tetragonal Zr4AuGa (space group I422)
functional: r2SCAN
volume: 20.8 Å³ per atom

TiHf3SSe7 (space group P3m1)
functional: vdW-DF-cx
volume: 23.5 Å³ per atom

MoSi2-type Au2Al (space group I4/mmm)
functional: EAM (force field)
volume: 17.4 Å³ per atom

rhombohedral PbGe4S2Se3 (space group R3m)
functional: HSE06
volume: 23.5 Å³ per atom

tetragonal HfTiZrSn (space group P4mm)
functional: r2SCAN+SOC
volume: 20.8 Å³ per atom

trigonal Al3N2P (space group P3m1)
functional: PBEsol
volume: 13.2 Å³ per atom

tetragonal GaAl3Sb4 (space group I-42m)
functional: PBEsol
volume: 29.2 Å³ per atom

Mg3Y2Mn (space group P4/mmm)
functional: MACE-MPA-0 (machine-learned potential)
volume: 23.9 Å³ per atom

hexagonal cadmium sulfide
functional: WC
volume: 24.6 Å³ per atom
experiment: volume 25.12 Å³/atom (diffraction)

rhombohedral Ba6MgZnO8 (space group R32)
functional: r2SCAN
volume: 18.8 Å³ per atom

Ti6IrBi (space group Pm-3), +0.5% biaxial strain in the (001) plane
functional: r2SCAN
volume: 17.0 Å³ per atom

tetragonal MoRh2Cu (space group I4/mmm)
functional: vdW-DF3-opt1
volume: 13.5 Å³ per atom

hexagonal magnesium boron nitride
functional: PET-OMat-S (machine-learned potential)
volume: 12.7 Å³ per atom
experiment: volume 12.46 Å³/atom (diffraction)

Hf2TiS6 (space group P-3m1), +2% biaxial strain in the (0001) plane
functional: r2SCAN+D3(BJ)
volume: 22.0 Å³ per atom

orthorhombic Ta2NbW5 (space group Pmm2)
functional: PBEsol
volume: 16.6 Å³ per atom

Mg3ZnO4 (space group R-3m), +0.8% uniaxial strain along [1-100]
functional: rigid-ion Morse (force field)
volume: 9.4 Å³ per atom